PBE run on VCaSi2 (#62) finished: E_f = -0.39 eV atom⁻¹
PBEsol run on GeGa2Te4 (#119), at 3 GPa finished: DOS within ~0.2 eV of E_F = 0.545 states/eV per atom
PBEsol run on NbTaSb2O10 (#6), +1.5% biaxial strain in the (100) plane finished: hole effective mass m_h* harmonically averaged over directions = 2.085 mₑ, average in-plane stress (tensile positive) = 6.058 GPa
PBE run on rubidium hexachloroplatinate (#225), on the lattice of K2PtCl6 finished: computed smallest valence-to-conduction band gap at the same k-point = 1.712 eV
PBE run on Ga5CoSc (#123), on the lattice of YCoGa5 finished: DOS within ~0.2 eV of E_F = 0.341 states/eV per atom
r2SCAN run on AgTe2Se (I4/mmm), -3% uniaxial strain along [001] finished: average strain perpendicular to the loading direction = 1.019 %
AM05 run on fluorite-type CuAl2, started as Fm-3m finished: DOS within ~0.2 eV of E_F = 0.278 states/eV per atom, Fermi-surface average of v_F = 11.47 10⁵ m/s
PBEsol run on Al4CuRu (#11), +1.5% uniaxial strain along [001] finished: DOS within ~0.4 eV of E_F = 0.410 states/eV per atom, strain energy = 1.569 meV per atom
PBEsol run on scrutinyite-type tin dioxide finished: volume per atom = 12.0 Å^3/atom [experimental value: SnO2 (P42/mnm): volume = 11.91 Å³/atom (diffraction)]
PBE+D3(BJ) run on Sn2S3Se (P3m1), at 4 GPa finished: lattice parameter along the a axis = 3.657 Å, unit cell dimension c = 10.99 Å, theoretical density = 5.381 g/cm3, ⟨d_NN⟩ = 2.587 Å, shortest Se nearest-neighbour distance = 2.668 Å, maximum distance from Se to its first-shell neighbors = 2.668 Å
r2SCAN run on Sn3Ge4Si3 (#8), +2% biaxial strain in the (11-20) plane finished: computed electronic band gap = 0.00 eV
r2SCAN+D3(BJ)-ATM run on TiNb4CN4 (#160), at 2.5 GPa finished: DOS within ~0.2 eV of E_F = 0.416 states/eV per atom
rigid-ion Morse (force field) run on forsterite (magnesium orthosilicate), -4.5% uniaxial strain along [100] finished: volume per atom = 10.3 Å^3/atom [experimental value: unstrained Mg2SiO4 (Pnma): volume = 10.31 Å³/atom (77 K, diffraction)]
r2SCAN run on MoWO6 (#103) (remark: doubtful) finished: average electron effective mass = 0.27 mₑ
r2SCAN run on Hf5C4N (#166), +3.6% biaxial strain in the (0001) plane finished: computed electronic band gap = 0.00 eV
r2SCAN run on Sn2MgSr2BaO8 (#164) finished: volume per atom = 15.3 Å^3/atom
GFN1-xTB (tight binding) run on Ga4CaO7 (#15), -2% biaxial strain in the (001) plane finished: strain energy = 5.132 meV per atom, average in-plane stress (tensile positive) = -3.175 GPa
r2SCAN+D3(BJ) run on AlB7N8 (#8) (remark: doubtful) finished: hole effective mass m_h* harmonically averaged over directions = 1.068 mₑ
LDA (VWN) run on Zn2SeTe (P3m1) finished: computed electronic band gap = 0.35 eV [experimental value: ZnSe0.5Te0.5 (alloy, F-43m): band gap = 2.12 eV]
PBE run on WMoSe3Te (Imm2) finished: computed electronic band gap = 0.75 eV
r2SCAN run on WTa6Ge7 (#12) finished: E_f = 0.06 eV atom⁻¹
PBE+U run on Fe8ZnCr3O16 (#115) finished: volume per atom = 11.3 Å^3/atom
PBE0 run on Ga2BaAs2 (#14), +2.4% biaxial strain in the (001) plane finished: computed smallest valence-to-conduction band gap at the same k-point = 2.527 eV
PBEsol run on TaInC2 (#186) finished: lowest zone-center optical phonon frequency (negative if imaginary) = 46.24 cm-1
PBEsol run on VHfO4 (#119), on the lattice of TiVO4 finished: ⟨d_NN⟩ = 1.886 Å, mean bond length between the Hf site and its 6 nearest neighbours = 1.996 Å
r2SCAN run on H2Mg2SiO5 (#44) finished: hole effective mass m_h* harmonically averaged over directions = 6.673 mₑ
MACE-MPA-0 (machine-learned potential) run on B5N2P2As (#8) (remark: without LO-TO splitting) finished: top zone-centre optical mode = 710 cm-1
PBEsol run on Sc2InGaO6 (R3), +1% biaxial strain in the (11-20) plane finished: strain energy = 1.886 meV per atom, average in-plane stress (tensile positive) = 2.659 GPa
PBE+D3(BJ) run on 3R-tungsten disulfide finished: lowest zone-center optical phonon frequency (negative if imaginary) = 295.8 cm-1, mean clamped-ion dielectric constant = 11.78 [experimental value: electronic permittivity = 6.8 (3R, along c, from reflectance at 0.83 um, at liquid-nitrogen temperature)]
r2SCAN run on GeBi2SeTe3, two-dimensional structure (remark: doubtful) finished: valence band maximum below the vacuum level = 4.69 eV
PBEsol run on Ge2Si (#156), -1.5% uniaxial strain along [11-20] finished: strain energy = 2.199 meV per atom, applied uniaxial stress (σ > 0 for tension) = -2.138 GPa
PBEsol run on Zn2Cd2S3Se (#156), +3% biaxial strain in the (0001) plane finished: ε_zz (z normal to the (0001) plane) = -2.215 %